Computed values

BLYP gives orthorhombic RbY(TeO3)2 (space group Pnma) a lattice parameter a of 14.394 Å, a cell length b of 6.143 Å and a lattice parameter c of 9.366 Å. In experiments on RbY(TeO3)2 (Pnma), a = 13.728, b = 6.041, c = 8.632 Å (298 K, diffraction, on the paper's own axes). HSE06+D3 gives cubic perovskite potassium nickel trifluoride a lattice parameter a of 3.993 Å. When KNiF3 (Pm-3m) is measured, a = 4.013 Å (perovskite, cubic or pseudocubic cell). r2SCAN gives tetragonal Na2ZnGe2Se6 (space group I4/mcm) an E_form of -0.74 eV per atom. AM05 gives chalcopyrite lithium gallium telluride (space group I-42d) a volume of 29.9 Å3/atom. r²SCAN0 gives monoclinic antimony telluroiodide (space group C2/m) an E_form of -0.27 eV per atom. As measured, it has a formation enthalpy of -55.9 kJ/mol (at 298 K, by electromotive force measurements). PET-MAD, harmonic, on a structure that the potential relaxed and DFT didn't gives NaCl-type rubidium iodide a νTO(Γ) of 75.7 cm-1. In the lab, it shows a zone-centre TO phonon of 74.6 cm⁻¹ (infrared absorption maximum). revPBE+D3 predicts that tetragonal zinc indium telluride (space group I-4) has a lattice parameter a of 6.095 Å and a lattice parameter c of 12.172 Å. Experiment gives it a = 6.122, c = 12.24 Å (defect chalcopyrite, 298 K). r²SCAN0 predicts that orthorhombic cadmium stannate has a lattice parameter a of 5.542 Å, a cell length b of 9.869 Å and a lattice parameter c of 3.174 Å. In the lab, it shows a = 5.546, b = 9.888, c = 3.193 Å (diffraction, on the paper's own axes). PBE0 predicts that B27-titanium monoboride has a magnetization M of 0.00 Bohr magnetons per atom. PBE0 predicts that FeBr2 (space group P-3m1) has a spin moment per Fe atom of 3.65 μB. Measurements on it find an ordered moment of 4.2 μB (for Fe, 4.2 K). BEEF-vdW gives triclinic copper tungstate (space group P-1) an E_form of -1.59 eV per atom. As measured, CuWO4 (P-1) has a formation enthalpy of -1105 kJ/mol (298 K). r²SCAN+D4 gives monoclinic Ba2V2Te2O11 (space group P21/m) a volume of 16.1 Å3/atom. In the lab, it shows a volume of 16.18 Å³/atom (293 K, diffraction). DD-r²SCANH with spin-orbit coupling gives cotunnite (PbCl2) (space group Pnma) (on the r2SCAN+rVV10 structure) a calculated smallest direct gap of 5.04 eV. In the lab, it shows a band gap of 4.88 eV (orthorhombic, 298 K). HSE06 gives tetragonal La3Si2 (space group P4/mbm) a magnetization M of 0.16 Bohr magnetons per atom. BLYP gives eta′-Cu6Sn5 an elastic tensor component C33 of 86.7 GPa, an elastic tensor component C44 of 18.7 GPa and an elastic tensor component C66 of 24.0 GPa. optB88-vdW gives tetragonal manganese(II,III) oxide (space group I41/amd) (remark: without LO-TO splitting) a maximum zone-center phonon frequency (no LO-TO splitting) of 591 cm-1. In experiments on Mn3O4 (I41/amd), the highest zone-centre phonon is 660 cm⁻¹ (tetragonal spinel, single crystal, 300 K, Raman scattering).